Simulation summary

Task: estimate the GGA-PBE result for an Au dopant on a Pd site (site 1 of 3) in Ni1 Pd5 in P3̄m1, No. 164 (substituted fraction x = 1/20).
Answer: energy of substitution -0.14 eV

Q: What does LAK give for a neutral Sn vacancy in cadmium stannate in Fd3̄m, No. 227 (28-atom supercell, referenced to the pure elements) (remark: doubtful: it includes the strain energy of another functional's geometry)?
A: The ΔE_f is 10.83 eV.

Q: What does PBE+D3(BJ) give for manganese(II) chloride in Ccce, No. 68?
A: The maximum atom-resolved spin moment is 4.158 μB.

Q: What does r²SCAN give for the (110) Co2 Ni1 Si3 Ti3 surface in Amm2, No. 38 (thickness t = 5.2 Å)?
A: The electron work function is 4.09 eV.

Measurements on In (I4/mmm) find a work function of 4.12 eV.
Task: estimate the PBE+D3(BJ) result for the (001) surface of In in I4/mmm (8.6 Å film).
Answer: electron work function 3.98 eV

Task: estimate the DFT-LDA result for Mg1 Sn1 in Pmmn, No. 59 (remark: doubtful).
Answer: ⟨v_F⟩ 8.946 10⁵ m/s

Q: What does DFT-LDA give for MoOS in P4/nmm?
A: The E_f is -1.12 eV atom⁻¹.

Q: What does PET-OMat-S (machine-learned potential) give for the (101̄0) Ti2 Zr1 surface in P6/mmm, No. 191 (thickness t = 8.1 Å)?
A: The E_surf is 1.96 J/m2.

Task: estimate the PBE+D3(BJ) result for a Cl dopant on a Se site (site 4 of 4) in Hf1 Se4 Zr1 in P3̄m1, No. 164 (substituted fraction x = 1/24).
Answer: a 3.713 angstrom, c lattice constant 24.27 angstrom, average of the 3 shortest interatomic distances from the doping site 2.692 angstrom and change in average atomic volume -0.567 %

Task: estimate the GGA-PBE result for a neutral Cr-on-Nb antisite in NbW2CrP2 in P4mm (24-atom cell).
Answer: average outward breathing displacement of the defect's nearest neighbours -0.040 angstrom and maximum host-atom displacement 0.091 angstrom

Task: estimate the DFT-LDA result for CaP3 in C2/m (remark: doubtful: it includes the strain energy of another functional's geometry).
Answer: E_f -0.69 eV atom⁻¹

Task: estimate the DFT-LDA result for Nb1 O8 Ta1 V2 in Pmm2, No. 25.
Answer: total magnetic moment per atom 0.31 μB per atom

Q: What does GGA-PBEsol give for Ge4 Ti1 V1 in F222, No. 22?
A: The mean density of states in a window of roughly ±0.2 eV centred on E_F is 0.453 states/eV per atom.

Task: estimate the HSE03 result for the (001) surface of Mn2ZnS3 in Immm (10.7 Å film) (remark: not the ground state).
Answer: maximum atom-resolved spin moment 4.322 μB

Task: estimate the GGA-PBE result for As substituting for Te in Pb2STe in R-3m (14.3% As) (remark: doubtful).
Answer: net spin magnetization integrated over the cell 0.271 μB and maximum atom-resolved spin moment 0.038 μB

Q: What does optB88-vdW give for the (010) As1 P1 Ta2 surface in Imm2, No. 44 (thickness t = 8.4 Å)?
A: The mean density of states in a window of roughly ±0.2 eV centred on E_F is 0.635 states/eV per atom.

Task: estimate the DFT-LDA result for a neutral Sn-on-Ge antisite (site 1 of 2) in Ge2 O8 Si1 Sn1 in Cmm2, No. 35 (24-atom supercell, referenced to the pure elements) (remark: doubtful: it includes the strain energy of another functional's geometry).
Answer: ΔE_f 0.29 eV

Q: What does GGA-PBEsol give for the neutral Ge self-interstitial in Ge1 Mg2 O6 Ti1 in R3, No. 146 (40-atom host supercell)?
A: The calculated widest DOS gap near the Fermi level E_F is 1.719 eV and the calculated energy gap between occupied and unoccupied states is 1.494 eV.

Task: estimate the GGA-PBEsol result for C6 Si5 Sn1 in Pm, No. 6.
Answer: average volume per atom 11.2 Å³/atom

Task: estimate the GGA-PBE result for a Fe dopant on a Pt site in L10 PtPd (-0.75% equibiaxial strain parallel to (001), Fe doping level 6.25%) (remark: doubtful).
Answer: mean density of states in a window of roughly ±0.4 eV centred on E_F 1.451 states/eV per atom and spin polarization around the Fermi energy -4.99 %

Q: What does HSE06@PBE give for the (112̄0) Ag1 La1 O2 surface in R3̄m, No. 166 (thickness t = 3.8 Å)?
A: The IP is 5.75 eV.

Experimentally, Pd (fcc, Fm-3m) has a mean surface energy of 2.1 J/m².
Q: What does EAM (force field) give for the (001) palladium surface in Fd3̄m, No. 227 (thickness t = 8.4 Å)?
A: The E_surf is 1.69 J/m2.

Experiment gives AlN (wurtzite, P63mc) an electron affinity of 1.9 eV (298 K).
Q: What does PBE0@PBE give for the (101̄0) wurtzite aluminum nitride surface (thickness t = 8.1 Å)?
A: The electron affinity is 2.41 eV.

Q: What does optB88-vdW give for a neutral Se vacancy in Hf1 Se2 Te2 Zr1 in P3̄m1, No. 164 (24-atom host supercell)?
A: The mean density of states in a window of roughly ±0.4 eV centred on E_F is 0.484 states/eV per atom.